When Magnéli phase V5O9 is calculated with PBE+U, the theoretical minimum direct band gap is 0.59 eV. Experimentally, it has a band gap of 0.2 eV. When pyrochlore Sn2Ta2O7 (using the r²SCAN-relaxed structure) is calculated with G0W0@r²SCAN, plus r²SCAN's shift by spin-orbit coupling, the theoretical minimum direct band gap is 2.61 eV. When β-KBiSe2 is calculated with r²SCAN+D4, the theoretical minimum direct band gap is 1.82 eV. As measured, KBiSe2 (alloy, Fm-3m) has a band gap of 0.84 eV (diffuse reflectance). We ran CAM-B3LYP on ZnAs (Pbca) (on the r2SCAN structure) and found that its theoretical minimum direct band gap is 3.66 eV. We ran PBE0 on cubic trichromium silicide (Pm-3n) and found that its theoretical minimum direct band gap is 1.02 eV. We ran G0W0@HSE06 on marcasite-type osmium diantimonide (using the r²SCAN-relaxed structure) and found that its theoretical minimum direct band gap is 1.25 eV. When Zn2In2S5 (R3m) is calculated with B3LYP, the theoretical minimum direct band gap is 0.72 eV. Experiment gives it a band gap of 2.65 eV (IIIa, 77 K, direct, E perpendicular to c, reflection). We ran CAM-B3LYP on monoclinic sodium trihydrogen selenite (P2_1/c) (using the r²SCAN-relaxed structure) and found that its theoretical minimum direct band gap is 9.14 eV. Measurements on it find an optical gap of 4.9 eV (single crystal, 298 K, approximate value, optical absorption edge). When monoclinic RbBiGeS4 (P2_1/c) (geometry optimized at the r²SCAN+rVV10 level) is calculated with LC-ωPBE, the theoretical minimum direct band gap is 7.28 eV. When perovskite barium zirconium sulfide (geometry optimized at the r²SCAN+rVV10 level) is calculated with PBE0, the theoretical minimum direct band gap is 2.46 eV. In the lab, it shows a band gap of 1.73 eV (perovskite, direct, UV-Vis and photoluminescence). We ran G0W0@PBE on triclinic K2Au2SnS4 (P-1) (geometry optimized at the r²SCAN+rVV10 level) and found that its theoretical minimum direct band gap is 3.25 eV. We ran HSE06, corrected for spin-orbit coupling on Tl6SeI4 (P4/mnc) and found that its theoretical minimum direct band gap is 2.00 eV. In experiments on Tl6SeI4 (P4/mnc), the band gap is 1.86 eV (tetragonal, direct). When rhombohedral K3B6O10Br (R3m) is calculated with HSE06 hybrid DFT, the theoretical minimum direct band gap is 6.64 eV. We ran HSE06+D3 on tetragonal bismuth oxyiodide (P4/nmm) and found that its theoretical minimum direct band gap is 2.60 eV. Measurements on it find a smallest direct gap of 1.94 eV (298 K, optical absorption). When 2-manganese tetraphosphide (P-1) (using the r²SCAN-relaxed structure) is calculated with LC-ωPBE, the theoretical minimum direct band gap is 6.30 eV. Experiment gives MnP4 (monoclinic 8-layer (8L), C2/c) a band gap of 0.28 eV (single crystal, thermal gap, twice the resistivity activation energy, resistivity vs temperature). When alpha-alumina (R-3c) (using the r²SCAN-relaxed structure) is calculated with r²SCANh, the theoretical minimum direct band gap is 8.06 eV. As measured, it has a band gap of 8.8 eV (α (sapphire)). When cubic thallium vanadium sulfide (I-43m) is calculated with r²SCAN0, the theoretical minimum direct band gap is 3.80 eV. Experiment gives it a band gap of 1.76 eV (cubic, photoconductivity). When orthorhombic AgCd2GaS4 (Pmn2_1) (using the r²SCAN-relaxed structure) is calculated with r²SCANh, the theoretical minimum direct band gap is 2.21 eV. When AgCd2GaS4 (Pmn21) is measured, the band gap is 2.15 eV (300 K). We ran evGW0 on rocksalt lithium chloride (using the r²SCAN-relaxed structure) and found that its theoretical minimum direct band gap is 9.86 eV. When it is measured, the band gap is 9.5 eV (approximate, exciton absorption not clearly separated, optical absorption). We ran HSE06, corrected for spin-orbit coupling on vacancy-ordered double perovskite cesium tellurium bromide and found that its theoretical minimum direct band gap is 2.87 eV. We ran PBE0 on monoclinic niobium pentafluoride (C2/m) (remark: it relaxed far from the starting structure) and found that its theoretical minimum direct band gap is 8.01 eV. We ran LAK on zincblende magnesium sulfide (using the r²SCAN-relaxed structure) and found that its theoretical minimum direct band gap is 4.60 eV. We ran LC-ωPBE on orthorhombic barium orthosilicate (using the r²SCAN-relaxed structure) and found that its theoretical minimum direct band gap is 11.98 eV. We ran QSGW on RuIn3 (P42/mnm) (on the r2SCAN structure) and found that its theoretical minimum direct band gap is 0.87 eV.